{"formula": "Ga3PAsSb", "sg": "Cm, #8", "xc": "GGA-PBEsol", "harmonic mean of the directional hole effective masses [mₑ]": 0.075}
{"formula": "In2Al2As2BiSb", "sg": "Pmm2, #25", "case": "superlattice, 2/2 stacking", "xc": "PET-OMAD-S (machine-learned potential)", "mean atomic volume [Å³ per atom]": 29.1}
{"formula": "NaAgCl2", "sg": "P4/mmm", "case": "1 + 1 superlattice", "xc": "BLYP", "average high-frequency dielectric constant": 3.563, "directionally averaged long-wavelength refractive index": 1.888}
{"formula": "TaS2", "case": "two-dimensional crystal, bilayer, parallel stacking, S over S", "xc": "rev-vdW-DF2", "work function [eV]": 5.29}
{"formula": "InSe", "case": "two-dimensional crystal, 2L, θ = 180°, Se atop In", "xc": "PBE+D3(BJ)", "calculated minimum vertical band gap [eV]": 1.126}
{"formula": "M-type TaLuO4", "xc": "SevenNet-0 (machine-learned potential)", "mean atomic volume [Å³ per atom]": 12.0, "lab value": "TaLuO4 (P2/c): volume 11.92 Å³/atom (diffraction)"}
{"formula": "CdMg2P2", "sg": "P-4m2, #115", "xc": "r²SCAN", "remark": "doubtful: it includes the strain energy of another functional's geometry", "formation energy from the elements [eV/atom]": -0.47}
{"formula": "MoTe2", "case": "two-dimensional crystal", "xc": "HSE", "calculated VBM–CBM gap [eV]": 1.65}